DFT results

With r2SCAN meta-GGA, we obtain for W4Mo (space group Fmmm) (+2.4% uniaxial strain along [010]) a longest distance from Mo to its first shell of neighbours of 2.782 Å and a mean transverse strain of -0.651 %.
Calculations on Ba2HfS2Se2 (space group I4/mmm) (+2.4% biaxial strain in the (001) plane) with GGA-PBEsol yield a volume of 28.8 Å³/atom.
Calculations on MnNiGa (space group I4mm) with OFR2 yield a density of states within about 0.2 eV of the Fermi level of 0.638 states/eV per atom, a mean Fermi velocity of 3.208 10⁵ m/s, a spin polarisation near the Fermi level of -27.42 % and a largest spin moment on one atom of 2.774 μB.
With HSEsol+SOC, we obtain for MgZnTe2 (space group I-42d) (+0.5% biaxial strain in the (110) plane) a theoretical band gap of 2.38 eV.
With WC, we obtain for orthorhombic Cu2GeSe3 (+1% biaxial strain in the (010) plane) a density of states within about 0.2 eV of the Fermi level of 0.176 states/eV per atom.
With r2SCAN meta-GGA, we obtain for CaIr2As2 (space group I4/mmm) a density of states within about 0.2 eV of the Fermi level of 0.368 states/eV per atom.
In experiments on unstrained Mg3BN3 (P63/mmc), the volume is 12.46 Å³/atom (diffraction). With GGA-PBEsol, we obtain for low-pressure Mg3BN3 (+1.5% biaxial strain in the (0001) plane) a volume of 12.7 Å³/atom.
Calculations on Mg3Cu2In (space group P4/mmm) (-0.75% biaxial strain in the (001) plane) with HSE06 hybrid DFT (remark: doubtful: this method may have relaxed the cell to another structure than the given one; without LO-TO splitting) yield a top optical phonon of 255 cm-1.
Calculations on TaAu3 (space group P63/mmc) (on the lattice of TaRh3) with r2SCAN meta-GGA yield a resistivity from phonons at 300 K (in the basal plane) of 51.27 μΩ cm, a resistivity from phonons at 300 K (along c) of 56.64 μΩ cm, an electron-phonon coupling constant λ of 0.658 and an electrons' mean free path at 300 K of 5.491 nm.
With r2SCAN meta-GGA, we obtain for Lu2Mn3Fe (space group R-3m) a net moment of 1.94 μB/atom.
In experiments on RbAuS (Cmcm), the volume is 29.63 Å³/atom (diffraction). With r2SCAN meta-GGA, we obtain for RbAuS (space group Cmcm) a volume of 30.3 Å³/atom.
Calculations on Nb2BAs (space group P63/mmc) with GGA-PBEsol yield an energy of formation of -0.76 eV/atom.